With DFT (PBEsol), we obtain for AlCu in P6_3/mmc an atomic volume of 15 A^3/atom. In the lab, AlCu (C2/m) shows a volume of 14.03 Å³/atom (diffraction).
With DFT (PBE), we obtain for B1 ClRb an atomic volume of 38 A^3/atom. Experimentally, it has a volume of 35.60 Å³/atom (diffraction).